First-principles data

Within r²SCAN, quadruple perovskite LaMn₇O₁₂ [C2/m] is found to have a max. atomic spin moment ms of 3.940 μ_B. Experimentally, it has an ordered moment of 3.86 μB (for Mn, the largest, on the A-site manganese, at 1.5 K, by neutron diffraction, on a powder). MnGa4 [Im-3m] (+1.2% biaxial strain in the (001) plane) was studied in PBE, where its max. atomic spin moment ms equals 1.448 μ_B. In experiments on MnGa4 (Im-3m), the ordered moment is 0.8 μB (for Mn, at 1.5 K, by neutron powder diffraction, on a polycrystal). Ca2LaRuO6 [R-3] was studied in r²SCAN, where its max. atomic spin moment ms equals 2.110 μ_B. Eu₂RhSi₃ [P6/mmm] was studied in PBE+U, where its max. atomic spin moment ms equals 6.700 μ_B. Within PBE+U, EuAl2Te4 [P4/nbm] is found to have a max. atomic spin moment ms of 6.750 μ_B. LuTiAl₂O₆ [P4/mmm] was studied in PBEsol+U, where its max. atomic spin moment ms equals 0.998 μ_B. Within AM05, Mn₃ZnSSe₃ [Pm] is found to have a max. atomic spin moment ms of 4.340 μ_B. Within r²SCAN, MgMn₂F₁₀ [C2] is found to have a max. atomic spin moment ms of 2.750 μ_B. Within r²SCAN, an ultrathin sheet of TiVSnS₆ (biaxially strained in plane by +2%) is found to have a max. atomic spin moment ms of 0.957 μ_B. Within PBEsol, lacunar spinel Mo₄GaSe₈ ((110)-plane biaxial strain: -1.2%) is found to have a max. atomic spin moment ms of 0.147 μ_B, an E_strained − E_unstrained of 0.674 meV/atom and an average in-plane normal stress (+ tensile, − compressive) of -1.573 GPa. Sc₂FeAlO₆ [R3] was studied in PBEsol, where its max. atomic spin moment ms equals 3.951 μ_B and its hole conductivity effective mass (directional harmonic mean) equals 2.389 m₀. Within PBEsol, VSe [Cmcm] is found to have a max. atomic spin moment ms of 1.955 μ_B. Within PBE, LaFeSn₂ [Cmcm] is found to have a max. atomic spin moment ms of 2.070 μ_B. Within r²SCAN, O3-NaCrO₂ (in the NaMoO₂ lattice) is found to have a max. atomic spin moment ms of 2.846 μ_B. Sc2Cr3Co9As7 [P-6] was studied in PBE, where its max. atomic spin moment ms equals 1.870 μ_B. Within HSE06, Na₄IrO₄ [I4/m] (under uniaxial strain of -3.6% in the [110] direction) is found to have a max. atomic spin moment ms of 1.738 μ_B.